We ran r²SCAN on the (010) surface of Fe3Al2Si3 [P-1] (no spin) and found that its electron work function is 4.79 eV. When Mg5Se4S [Immm] is calculated with r2SCAN+rVV10, the net spin moment is 0.00 μ_B/atom. When a neutral vacancy on the oxygen sublattice (V_O) in Ge1 Ni1 O3 [R-3] is calculated with r²SCAN, the vacancy-induced change in total magnetic moment is 0.00 μB. When the (110) facet of Hf2 Ir1 Os1 [Fm-3m] is calculated with r2SCAN+rVV10, the electron work function is 4.54 eV. When Cl6 Cs4 Pb1 [R-3c] is calculated with r2SCAN+rVV10, the crystallographic density Dx is 3.89 g/cc, the energy relative to competing phases is -1 meV/atom and the energy of cohesion is 3.39 eV per atom. We ran r²SCAN on zinc blende beryllium sulfide [F-43m] and found that its bulk modulus B is 97 GPa. Experimentally, BeS (F-43m) has a bulk modulus of 105 GPa. We ran r²SCAN on the (001) facet of Fe1 Si2 Tb1 [P21/m] and found that its surface energy is 1.60 J/m^2. When the (110) facet of Mg1 Pt7 [Fm-3m] is calculated with r²SCAN, the surface energy is 1.90 J/m^2. When Mn3MoS6 [P-1] is calculated with r²SCAN, the crystallographic density Dx is 4.17 g/cc, the energy relative to competing phases is 154 meV/atom, the energy of cohesion is 4.13 eV per atom and the electronic DOS g(EF) is 0.19 per eV per atom. When As2 Ca2 Cd1 [Cmc21] is calculated with HSE06+D3, the V/N is 23.8 Å³ per atom. In the lab, As2 Ca2 Cd1 (Cmc21) shows a volume of 25.44 Å³/atom (296 K, diffraction). When La3 Mg3 Ru2 [C2/m] is calculated with r2SCAN+rVV10, the V/N is 25.4 Å³ per atom. When a neutral vacancy on the gallium sublattice (V_Ga) in Ga4 In2 O9 [P-3c1] (Ga-rich limit) is calculated with r²SCAN, the ΔEf is 9.33 eV.